Simulation summary

1. Cd₆SSe₃Te₂ (P3m1): PBEsol VRH shear modulus G 13.97 GPa, aggregate Young's modulus Y (VRH) 38.25 GPa, stiffness matrix element C11 67.91 GPa, stiffness matrix element C12 41.46 GPa, stiffness matrix element C13 35.13 GPa
2. ordered Ge₀.₇₅Si₀.₂₅ (P4̄m2), Ga substituting for Ge (Ga(Ge)) (next to 4 Ge), 1/24 substitution: PET-MAD-S 1.6 (machine-learned potential) substitutional energy -0.2 eV
3. Ag₃Ni, film, in (111) orientation,, thickness ≈ 9 Å, Pt substituted for the outermost Ag: WC near-Fermi-level density of states (DOS, window half-width ≈ 0.2 eV) 1.185 states/eV per atom, DOS spin polarization near E_F -61.08 %, largest single-site spin moment (m_max) 0.605 μB
4. Sc4InN5 (C2/m), (100) surface, 18.4 Å film: PBEsol work function Φ 3.4 eV
5. C₂Cs₂Pt (P3̄m1): HSE06 calculated widest band gap in the vicinity of the Fermi level 1.953 eV, calculated energy gap between occupied and unoccupied states 1.953 eV
6. AlAuGa (R3̄m), neutral Al self-interstitial (Alᵢ), 24-atom supercell, referenced to the pure elements: PBEsol (remark: doubtful) formation enthalpy 1.3 eV
7. (112̄0) ordered Mg₀.₇₅Zn₀.₂₅S surface (R3̄m), 7.3 Å thick film: PBEsol average nearest-neighbor distance 2.388 Å, film thickness measured between the outermost atomic centers 5.908 Å, minimum interatomic distance 2.269 Å
8. KLaO₃Pd (C2/m): MACE-MPA-0 (machine-learned potential) mean atomic volume 17 Å^3/atom [experiment: volume = 15.97 Å³/atom (294 K, diffraction)]